DFT results

When the (110) surface of α-MoSi2 (space group I4/mmm) (slab: large) is calculated with RPBE, the hydrogen adsorption energy calculated with the RPBE functional is -0.04 eV, the nitrogen adsorption energy calculated with the RPBE functional is -0.82 eV and the RPBE adsorption energy of H relative to that of N is 0.78 eV.
We ran r2SCAN on cubic Sr6La6RhPd24Zn8 (space group Pm-3m) and found that its net spin moment is 0.00 Bohr magnetons per atom.
When monoclinic Ca2NiHfO6 (space group P2_1/c) is calculated with r2SCAN, the net spin moment is 0.00 Bohr magnetons per atom.
When orthorhombic BAsO4 (boron arsenate) (space group C222_1) is calculated with r2SCAN, the mean atomic volume is 11.1 Å3/atom. As measured, BAsO4 (P3121) has a volume of 10.25 Å³/atom (diffraction).
We ran r2SCAN on the (21-32) facet of hexagonal YFe3Si2 (space group P6/mmm) and found that its E_surf is 2.04 J/m^2.
When the (110) facet of monoclinic LaTa2O6 (space group C2/m) is calculated with r2SCAN+rVV10, the work function φ is 3.17 eV.
We ran r2SCAN on rhombohedral Ta3C2Sb2 (space group R-3m) and found that its ΔE_f is -0.42 eV/atom.
We ran r2SCAN on monoclinic Ca2AgSi2 (space group C2/m) and found that its net spin moment is 0.00 Bohr magnetons per atom.